{"formula": "Sn3S2Se2Te2", "sg": "P3m1", "case": "on the lattice of Pt3S2Se2Te2", "xc": "r²SCAN+rVV10", "density of states within about 0.2 eV of the Fermi level [states/eV per atom]": 0.211}
{"formula": "CsSbSTe", "sg": "R3m, no. 160", "xc": "PBEsol", "electron effective mass [electron masses]": 0.16}
{"formula": "L12 Pt3Ag", "sg": "Pm-3m", "case": "-0.8% uniaxial strain along [001]", "xc": "r2SCAN", "mean Fermi velocity [10⁵ m/s]": 4.389, "energy relative to the unstrained cell [meV/atom]": 0.381, "uniaxial stress, positive in tension [GPa]": -0.911}
{"formula": "Sr2AlNbO6", "sg": "Fm-3m", "xc": "r²SCAN+D3(BJ)-ATM", "lowest optical phonon at the zone centre (negative if imaginary) [cm⁻¹]": 40.76, "mean electronic relative permittivity": 4.238, "long-wavelength refractive index (mean over directions)": 2.059, "birefringence (extraordinary less ordinary index)": 0.000}
{"formula": "Li₂SiTeO₆", "sg": "R3, no. 146", "xc": "r2SCAN", "lattice constant a [Å]": 4.892, "lattice constant c [Å]": 14.24, "density [g/cm³]": 4.482, "mean distance to the nearest neighbour [Å]": 1.852}
{"formula": "Cd₃Mg₂SSe₄", "sg": "R3m, no. 160", "xc": "PBEsol", "remark": "doubtful", "mean electronic relative permittivity": 6.232, "long-wavelength refractive index (mean over directions)": 2.496}
{"formula": "Pt5AlSn", "sg": "P4/mmm", "xc": "PET-OMat-S (machine-learned potential)", "formation energy [eV per atom]": -0.5}
{"formula": "HgZnO₂", "sg": "C2/c, no. 15", "xc": "LAK", "computed smallest direct gap [eV]": 1.378}
{"formula": "Co₇Ti", "sg": "Fm3̄m, no. 225", "case": "with the lattice vectors of TiRh₇", "xc": "PBEsol", "remark": "doubtful", "magnetic moment [μB per atom]": 1.3}
{"formula": "Lu₂Se₃", "sg": "P3̄m1, no. 164", "xc": "optB86b-vdW", "remark": "doubtful: it includes the strain energy of another functional's geometry", "energy relative to the R-3c structure [meV/atom]": 39.69}
{"formula": "CuHg2AlSe3S", "sg": "Cm", "xc": "HSE06", "hole mass (harmonic mean over directions) [m_e]": 0.282, "energy of mixing from CuHg2AlS4 and CuHg2AlSe4 in the I-42m structure [meV/atom]": 2.992}
{"formula": "TeSe₂", "sg": "C2, no. 5", "xc": "PET-MAD-S 1.6+D3(BJ) (machine-learned potential)", "remark": "doubtful: it relaxed to a cell whose proportions differ from the given one's by over 8%", "volume [Å³ per atom]": 29}
{"formula": "ZnO", "sg": "F-43m", "case": "-2.4% uniaxial strain along [110]", "xc": "Tersoff (force field)", "volume [Å³ per atom]": 12, "lab value": "unstrained ZnO (P63mc): volume = 11.90 Å³/atom (298 K, diffraction)"}
{"formula": "BiFeLa₃", "sg": "R3m, no. 160", "case": "-2% (0001) biaxial strain", "xc": "HSE06", "lowest optical phonon at the zone centre (negative if imaginary) [cm⁻¹]": -45.20}
{"formula": "Mn₃Nb₂Ti", "sg": "P4/mmm, no. 123", "case": "[100] axis strained uniaxially by -1%", "xc": "PBEsol", "remark": "without LO-TO splitting", "highest zone-center phonon [cm⁻¹]": 329}
{"formula": "ZnTe", "sg": "Pmmn, no. 59", "xc": "PBEsol", "computed band gap [eV]": 1.2, "lab value": "ZnTe (cubic, F-43m): band gap = 2.25 eV (300 K)"}